Computed values

## Ge1 O4 Sn1 [I-4m2]
PET-OMAD-S (machine-learned potential) results
isotropic average of the lattice thermal conductivity tensor at 300 K: 11.45 W/m-K
lattice thermal conductivity κ⊥ (normal to c) at 300 K: 11.73 W/m-K
lattice thermal conductivity parallel to c (300 K): 10.87 W/m-K
isotopically pure lattice thermal conductivity κ_pure at 300 K, averaged over x, y and z: 11.60 W/m-K

## ZnTe [F-43m]
r2SCAN results
isotropic average of the lattice thermal conductivity tensor at 300 K: 21.55 W/m-K
isotopically pure lattice thermal conductivity κ_pure at 300 K, averaged over x, y and z: 22.61 W/m-K
experimental value: thermal conductivity 0.18 W/(cm K) (300 K, lattice part)

## stannite CuZn2GaSe4 [I-42m]
PET-OMAD-S (machine-learned potential) results
isotropic average of the lattice thermal conductivity tensor at 300 K: 9.509 W/m-K
lattice thermal conductivity κ⊥ (normal to c) at 300 K: 9.399 W/m-K
lattice thermal conductivity parallel to c (300 K): 9.727 W/m-K
isotopically pure lattice thermal conductivity κ_pure at 300 K, averaged over x, y and z: 9.712 W/m-K

## Al2 Ga1 N3 [Immm]
r2SCAN results
remark: doubtful: two programs disagree under PBEsol
isotropic average of the lattice thermal conductivity tensor at 300 K: 26.78 W/m-K
isotopically pure lattice thermal conductivity κ_pure at 300 K, averaged over x, y and z: 26.98 W/m-K

## K1 Mg2 Na1 P2 [P4mm]
r2SCAN results
isotropic average of the lattice thermal conductivity tensor at 300 K: 1.797 W/m-K
lattice thermal conductivity κ⊥ (normal to c) at 300 K: 2.301 W/m-K
lattice thermal conductivity parallel to c (300 K): 0.787 W/m-K
isotopically pure lattice thermal conductivity κ_pure at 300 K, averaged over x, y and z: 1.818 W/m-K

## zinc-blende CdSe [F-43m], uniaxial [111] strain of -1.6%
PBEsol results
isotropic average of the lattice thermal conductivity tensor at 300 K: 8.271 W/m-K
lattice thermal conductivity κ⊥ (normal to c) at 300 K: 8.327 W/m-K
lattice thermal conductivity parallel to c (300 K): 8.160 W/m-K
isotopically pure lattice thermal conductivity κ_pure at 300 K, averaged over x, y and z: 8.557 W/m-K
experimental value: CdSe (hexagonal, P63mc): thermal conductivity 6.9 W/(m K) (single crystal, along c, undoped); unstrained CdSe (hexagonal, point group 6mm, P63mc): thermal conductivity 6.2 W/(m K) (single crystal, in the basal plane, 293 K); unstrained CdSe (wurtzite, P63mc): thermal conductivity 0.09 W/(cm K) (300 K)

## Al1 In1 Sb2 [P3m1], biaxially strained by -0.75% in the (0001) plane
PET-OMat-S (machine-learned potential) results
isotropic average of the lattice thermal conductivity tensor at 300 K: 11.51 W/m-K
lattice thermal conductivity κ⊥ (normal to c) at 300 K: 12.49 W/m-K
lattice thermal conductivity parallel to c (300 K): 9.570 W/m-K
isotopically pure lattice thermal conductivity κ_pure at 300 K, averaged over x, y and z: 11.60 W/m-K

## Al4 In1 P5 [R3m], biaxially strained by +1% in the (0001) plane
PET-OMAD-S (machine-learned potential) results
isotropic average of the lattice thermal conductivity tensor at 300 K: 29.99 W/m-K
lattice thermal conductivity κ⊥ (normal to c) at 300 K: 38.54 W/m-K
isotopically pure lattice thermal conductivity κ_pure at 300 K, averaged over x, y and z: 30.03 W/m-K

## Ba1 O6 Pb1 Ti2 [Pmm2]
PET-OMat-S (machine-learned potential) results
remark: doubtful: it relaxed to a cell whose proportions differ from the given one's by over 8%
isotropic average of the lattice thermal conductivity tensor at 300 K: 3.744 W/m-K
isotopically pure lattice thermal conductivity κ_pure at 300 K, averaged over x, y and z: 3.753 W/m-K

## wurtzite ZnS [P63mc]
r2SCAN results
isotropic average of the lattice thermal conductivity tensor at 300 K: 37.94 W/m-K
lattice thermal conductivity κ⊥ (normal to c) at 300 K: 37.28 W/m-K
lattice thermal conductivity parallel to c (300 K): 39.25 W/m-K
isotopically pure lattice thermal conductivity κ_pure at 300 K, averaged over x, y and z: 41.96 W/m-K
experimental value: ZnS (F-43m): thermal conductivity 27 W/(m K) (300 K); ZnS (wurtzite, P63mc): thermal conductivity 27 W/(m K) (in the basal plane); ZnS (zincblende, F-43m): thermal conductivity 26.4 W/(m K) (273 K, mineral)

## Si1 Sn1 [P63mc], under 4 GPa
PET-MAD-S 1.6+D3(BJ) (machine-learned potential) results
isotropic average of the lattice thermal conductivity tensor at 300 K: 41.41 W/m-K
lattice thermal conductivity κ⊥ (normal to c) at 300 K: 39.80 W/m-K
lattice thermal conductivity parallel to c (300 K): 44.63 W/m-K
isotopically pure lattice thermal conductivity κ_pure at 300 K, averaged over x, y and z: 48.13 W/m-K

## Al3 As2 Sb1 [I-4m2], biaxially strained by +1.5% in the (110) plane
PET-OMat-S+D3(BJ) (machine-learned potential) results
isotropic average of the lattice thermal conductivity tensor at 300 K: 34.26 W/m-K
lattice thermal conductivity κ⊥ (normal to c) at 300 K: 39.07 W/m-K
isotopically pure lattice thermal conductivity κ_pure at 300 K, averaged over x, y and z: 34.67 W/m-K